Simulation summary

vdW-DF predicts that BiSbTe3 (space group R3m) (remark: doubtful: it includes the strain energy of another functional's geometry) has a formation energy of -0.10 eV per atom.
PBE predicts that Ca2Pt3O8 (space group R-3m) (remark: doubtful: it includes the strain energy of another functional's geometry) has a formation energy of -1.35 eV per atom.
r²SCAN gives Al5CuNi4 (space group C2/m) (remark: doubtful: it includes the strain energy of another functional's geometry) a formation energy of -0.54 eV per atom.
TPSS gives monoclinic HfO2 (space group P21/c) (remark: doubtful: it includes the strain energy of another functional's geometry) a formation energy of -3.62 eV per atom. In the lab, HfO2 (P21/c) shows a formation enthalpy of -1144.7 kJ/mol (monoclinic, 298 K).
WC predicts that Ba2PbTi3O9 (space group P3m1) (remark: doubtful: it includes the strain energy of another functional's geometry) has a formation energy of -2.93 eV per atom.
BLYP gives PdSn4 (space group Ccce) a formation energy of -0.05 eV per atom. In experiments on it, the formation enthalpy is -135 kJ/mol, or -0.2798 eV/atom.
WC predicts that L10 NiZn has a formation energy of -0.28 eV per atom.
r²SCAN gives ZnO (space group F-43m) a formation energy of -1.65 eV per atom. When ZnO (zincite, P63mc) is measured, the formation enthalpy is -348.3 kJ/mol (298 K).